DFT results

Q: What does PBE give for substitutional lanthanum on the barium site (13-fold site) in barium silicide (Ba5Si3) (space group P4/ncc) (1 of 20 replaced)?
A: The DOS within ~0.4 eV of EF is 0.636 states/eV per atom.

Task: estimate the PBEsol result for Ti2HfCN2 (space group P-3m1).
Answer: DOS within ~0.2 eV of EF 0.329 states/eV per atom, VRH shear modulus G 188.7 GPa, aggregate Young's modulus Y (VRH) 458.1 GPa, C11 504.9 GPa, C12 124.7 GPa and C13 164.1 GPa

As measured, undoped Cr2S3 (R-3) has a band gap of 0.98 eV (powder, UV-Vis absorption).
Task: estimate the PBE0 result for a neutral chromium monovacancy (site 2 of 3) in chromium sulfide (Cr2S3) (space group R-3) (supercell size: 30 atoms) (remark: doubtful: the moment doesn't fit the electron count, so bands are partly filled on this k-mesh).
Answer: theoretical max. energy gap near EF 0.700 eV, theoretical occupied-unoccupied gap 0.000 eV, total magnetic moment per cell 0.502 μ_B and maximum atom-resolved spin moment 2.893 μ_B

Task: estimate the rVV10 result for substitutional chlorine on the tellurium site (6-fold site) in GeSb2S2Te2 (space group R3m) (x_Cl = 25%).
Answer: unit-cell parameter a 4.121 Å, c lattice constant 39.74 Å, mean distance between the dopant and its 6 nearest neighbours 3.117 Å and volumetric strain based on volume per atom -1.623 %

Q: What does PBEsol give for the (010) face of chromium antimonide (CrSb2) (space group Pnnm) (t_film = 13.8 Å) (remark: not the ground state)?
A: The vacuum work function is 4.6 eV.

Q: What does PBE+D3(BJ) give for a nanosheet of indium gallium selenide (InGaSe2) (space group P-3m1) (2 ML)?
A: The VBM depth below vacuum is 5.7 eV.

When ZnSe (cubic, F-43m) is measured, the electron affinity is 4.09 eV.
Task: estimate the HSE06@PBE result for a nanosheet of zinc selenide (ZnSe) (space group P4/nmm) (1L).
Answer: CBM depth below vacuum 3.2 eV

Q: What does PBE+U give for Zr2TiSi3O12 (space group P2)?
A: The excess enthalpy over a mechanical mixture of P2 TiSiO4 and P2 ZrSiO4 is -5.903 meV/atom.